Compound	Space group	Case	Method	Remark	Result	lab value
Al2B3N5	Cm, #8	-4.5% biaxial (001) strain at constant perpendicular cell length	HSE06 hybrid DFT	-	calculated minimum direct energy gap 4.309 eV	-
LiTaN2	R-3m, #166	-	mBJ	doubtful	hole conductivity effective mass (directional harmonic mean) 0.476 mₑ	-
rock-salt cadmium telluride	-	lattice fixed to that of HgTe	PET-OMAD-S (machine-learned potential)	-	bulk elastic modulus 48 GPa	CdTe (6-coordinate, Fm-3m): bulk modulus = 68.7 GPa (high-pressure phase)
cubic SrHfO3	Pm-3m	-	r2SCAN meta-GGA	-	D_calc 7.536 g cm⁻³; mean NN distance 2.223 Å; lattice constant a 4.106 Å; minimum pair distance r_min around Hf sites 2.053 Å	a = 4.08 Å (perovskite, cubic perovskite cell); SrHfO3 (orthorhombic perovskite, Pnma): density = 7.6 g/cm³
rock-salt YSe	Fm-3m	-	vdW-DF-cx	-	mean atomic volume 23.5 Å3/atom	volume = 23.76 Å³/atom (diffraction)
alpha-silicon nitride	P31c, #159	-	GGA-PBEsol	-	calculated minimum direct energy gap 4.576 eV	optical gap = 5.6 eV (powder, diffuse reflectance edge)
anti-La2O3-type Mg3Sb2	-	biaxially strained by -2% in the (10-10) plane	PW91	-	mean atomic volume 26.3 Å3/atom	unstrained Mg3Sb2 (P-3m1): volume = 26.18 Å³/atom (diffraction)
chalcopyrite copper aluminum ditelluride	-	-	HSE06 hybrid DFT	-	calculated minimum direct energy gap 1.976 eV	band gap = 2.06 eV (chalcopyrite, 300 K)
ZrMoSi2	Pmm2, #25	-	SevenNet-l3i5 (machine-learned potential)	doubtful: it relaxed to a cell whose proportions differ from the given one's by over 8%	lowest optical phonon frequency at Γ (imaginary shown as negative) 115.0 cm⁻¹	-
ordered Hf0.8Zr0.2S2	C2/m, #12	-	SevenNet-l3i5 (machine-learned potential)	-	enthalpy of formation -1.33 eV per atom	-
Sc2InN3	P-3m1, #164	biaxially strained by +1% in the (0001) plane	r2SCAN+D3(BJ)	without LO-TO splitting	ω_max(Γ) 629 cm⁻¹	-
SbFeNi2O6	R3	-	DFT-LDA	-	total magnetic moment per atom 0.50 μB per atom	-
CoNi3SiV3	Pm, #6	-	GGA-PBEsol	-	electronic density of states near the Fermi level (within about 0.2 eV) 1.092 states/eV per atom; spin polarization near E_F 14.99 %; largest atomic spin magnetic moment 0.431 μ_B	-
ZrPtGe	F-43m, #216	-	PET-MAD-S 1.6 (machine-learned potential)	without LO-TO splitting	ω_max(Γ) 203 cm⁻¹	-
Co2NiSi6	P-3m1	-	DFT-LDA	-	enthalpy of formation -0.59 eV per atom	-
tetragonal SrZrO3	I4/mcm	-	GGA-PBEsol	-	enthalpy of formation -3.39 eV per atom	SrZrO3 (Pnma): formation enthalpy = -1767.3 kJ/mol (298 K)